Computed values

## intermetallic TiPtPd2 (P4/mmm)
GGA-PBEsol results
formation energy: -0.76 eV/atom

## Cd2Hg2SeTe3 (Pmm2)
PET-OMat-S (machine-learned potential) results
formation energy: -0.33 eV/atom

## Sr2ScNbO6 (Fm-3m)
MACE-MPA-0 (machine-learned potential) results
formation energy: -3.22 eV/atom

## lanthanum cobalt lead silicide LaCo2PbSi (I4mm)
HSE results
formation energy: -0.21 eV/atom

## cadmium(II) sulfide (R3m)
r²SCAN results
formation energy: -0.83 eV/atom
measured: CdS (P63mc): formation enthalpy = -34.6 kcal/mol (291 K)

## Sc4SiGeS2 (I-4m2)
PET-OMat-S (machine-learned potential) results
formation energy: -1.32 eV/atom

## MgH4O2Br2 (C2/m)
SevenNet-l3i5 (machine-learned potential) results
formation energy: -1.25 eV/atom

## intermetallic TiZrAg (I4mm)
r²SCAN results
formation energy: -0.06 eV/atom

## clinopyroxene MgGeO3 (C2/c)
LDA results
remark: doubtful: it includes the strain energy of another functional's geometry
formation energy: -2.44 eV/atom
measured: MgGeO3 (phase not stated): formation enthalpy = -1208.3 kJ/mol (298 K)

## KBiHf2O6 (P4mm)
TPSS results
remark: doubtful: it includes the strain energy of another functional's geometry
formation energy: -2.72 eV/atom

## Zr2AlIn (Pmmm)
r²SCAN results
formation energy: -0.45 eV/atom

## Sr4Ir2Pt2CN3 (Fmmm)
r²SCAN results
formation energy: -0.70 eV/atom

## intermetallic RhPt2NiAl4 (Cmmm)
BLYP results
remark: doubtful: it includes the strain energy of another functional's geometry
formation energy: -0.85 eV/atom

## hafnium niobium tungsten nitride HfNbW2N4 (P3m1)
r2SCAN+rVV10 results
formation energy: -0.82 eV/atom

## intermetallic ScAgGa (P-6m2)
HSE results
formation energy: -0.48 eV/atom

## NiSi (P4/nmm)
LDA results
formation energy: -0.55 eV/atom
measured: NiSi (Pnma): formation enthalpy = -86.3 kJ/mol

## BaZnAsI (R-3m)
rVV10 results
formation energy: -1.14 eV/atom

## intermetallic RuCo2Al3 (P4/mmm)
PET-OMat-S (machine-learned potential) results
formation energy: -0.61 eV/atom

## gold indium phosphide Au5InP (P4/mmm)
AM05 results
formation energy: 0.01 eV/atom

## PbZn5S4Te2 (Cm)
PBEsol+D3 results
remark: doubtful: it includes the strain energy of another functional's geometry
formation energy: -0.46 eV/atom

## A15 Nb3Ir
OFR2 results
formation energy: -0.45 eV/atom

## Ba2LuPO6 (Fm-3m)
SevenNet-l3i5+D3(BJ) (machine-learned potential) results
formation energy: -2.87 eV/atom

## ordered Mo0.5W1.5O3 (R3)
MS2 results
remark: doubtful: it includes the strain energy of another functional's geometry
formation energy: -1.66 eV/atom

## Sc3Al3P2O6 (C2/m)
MACE-MPA-0 (machine-learned potential) results
formation energy: -2.42 eV/atom

## AlB2-type chromium diboride
SCAN results
formation energy: -0.38 eV/atom
measured: formation enthalpy = -119.4 kJ/mol, or -0.4125 eV/atom (298 K, solute-solvent drop calorimetry)

## Ce3Tl3Se2STe3 (Cm)
PET-OMat-S (machine-learned potential) results
formation energy: -1.20 eV/atom

## CdHg3Se2STe (Cm)
WC results
formation energy: -0.27 eV/atom

## yttrium scandium silicide YScSi2 (Amm2)
LDA results
formation energy: -0.93 eV/atom

## spinel trigermanium tetranitride
PET-OMat-S (machine-learned potential) results
formation energy: 0.00 eV/atom
measured: Ge3N4 (phase not stated): formation enthalpy = -65.3 kJ/mol (298 K)

## AsSI (P21/m)
vdW-DF3-opt1 results
formation energy: -0.40 eV/atom

## GaSe (Pnnm)
r2SCAN+D4 results
formation energy: -0.58 eV/atom
measured: GaSe (phase not stated): formation enthalpy = -161.2 kJ/mol

## intermetallic La2InCd (P4/mmm)
RPA@r2SCAN results
formation energy: -0.42 eV/atom